DFT results

## B2 Li1 Ni3 [Cccm, no. 66]
DFT (PBE) results
net moment: 0.00 μB/atom

## Ag2 As1 Ir1 O6 [C2/m, no. 12]
DFT (r2SCAN) results
net moment: 0.00 μB/atom

## HfTiO4 (hafnium titanate) [P21, no. 4]
DFT (r2SCAN) results
net moment: 0.00 μB/atom

## Be2B9N9 [R3m]
DFT (r2SCAN) results
net moment: 0.02 μB/atom

## Mn1 Nb1 O3 [P-1, no. 2]
r2SCAN+U results
net moment: 0.00 μB/atom

## Cl1 Mn2 N1 [Pna21, no. 33]
r2SCAN+rVV10 results
net moment: 0.00 μB/atom

## NaCl-type plutonium monophosphide
DFT (r2SCAN) results
remark: the magnetic order is undecided
net moment: 2.50 μB/atom
experimental value: saturation moment per atom = 0.385 μB (NaCl type, extrapolated to 0 K)

## Mg1 Ni2 Sc1 [Fm-3m, no. 225]
DFT (r2SCAN) results
net moment: 0.00 μB/atom

## β-zirconium [Im-3m, no. 229]
DFT (r2SCAN) results
net moment: 0.00 μB/atom

## double perovskite Ca2LuSbO6
DFT (PBE) results
net moment: 0.00 μB/atom

## Ac1 Ba2 Cu1 Se4 [Cmc21, no. 36]
r2SCAN+rVV10 results
net moment: 0.00 μB/atom

## Al2 Mo1 O6 Pt1 [Cmmm, no. 65]
DFT (r2SCAN) results
net moment: 0.00 μB/atom

## ZnAl2Te4 (zinc aluminum telluride) [Fd-3m, no. 227]
HSE06+D3 results
net moment: 0.00 μB/atom

## MnGeTe3 [R-3]
r2SCAN+rVV10 results
net moment: 0.80 μB/atom

## Gd2 In1 [P63/mmc, no. 194]
r2SCAN+rVV10 results
net moment: 5.12 μB/atom

## CdSb2O6 [P-31m]
DFT (PBE) results
net moment: 0.00 μB/atom

## C2 Ca1 N2 Pt1 [Imma, no. 74]
DFT (r2SCAN) results
net moment: 0.00 μB/atom

## ZrCl3 (zirconium trichloride) [P-62m, no. 189]
r2SCAN+rVV10 results
net moment: 0.00 μB/atom

## Dy1 Ge2 Pd1 [Immm, no. 71]
DFT (PBE) results
remark: 4f moments left out
net moment: 0.00 μB/atom

## Br5 Gd1 Zn1 [P4/n, no. 85]
r2SCAN+rVV10 results
net moment: 0.00 μB/atom

## SrTiTeO6 [P312]
hybrid DFT (HSE06) results
net moment: 0.00 μB/atom

## LiMgRh2B [P4/mbm]
DFT (PBE) results
net moment: 0.00 μB/atom

## H1 Mn1 O4 Sn1 [Cc, no. 9]
r2SCAN+rVV10 results
net moment: 0.00 μB/atom

## epsilon-ferric oxide
hybrid DFT (HSE06) results
net moment: 0.00 μB/atom
experimental value: Fe2O3 (Pna21): saturation moment per atom = 0.09378 μB (nanostructure, 5 K, SQUID magnetometry)

## CoFe2O4 (cobalt ferrite) [R3m, no. 160]
r2SCAN+U results
net moment: 0.71 μB/atom
experimental value: CoFe2O4 (inverse spinel, Fd-3m): saturation moment per atom = 0.529 μB (extrapolated to 0 K)

## Mg13 Pb5 Tl1 [P4/mmm, no. 123]
DFT (r2SCAN) results
net moment: 0.00 μB/atom

## As1 Ir1 S1 [Pca21, no. 29]
r2SCAN+rVV10 results
net moment: 0.00 μB/atom

## CoMn2O4 (cobalt manganite) [I41/amd, no. 141]
r2SCAN+U results
remark: the magnetic order is undecided
net moment: 0.00 μB/atom
experimental value: CoMn2O4 (spinel): saturation moment per atom = 0.014 μB (4 K)

## Hf4 Ni1 P1 [P4/mcc, no. 124]
DFT (r2SCAN) results
net moment: 0.00 μB/atom

## Tl3AlF6 (thallium hexafluoroaluminate) [C2/m, no. 12]
DFT (r2SCAN) results
net moment: 0.00 μB/atom

## Co4 Fe1 Pr1 [Cmmm, no. 65]
DFT (r2SCAN) results
remark: 4f moments left out
net moment: 1.49 μB/atom

## GaS (gallium(II) sulfide) [Pnnm, no. 58]
DFT (r2SCAN) results
net moment: 0.00 μB/atom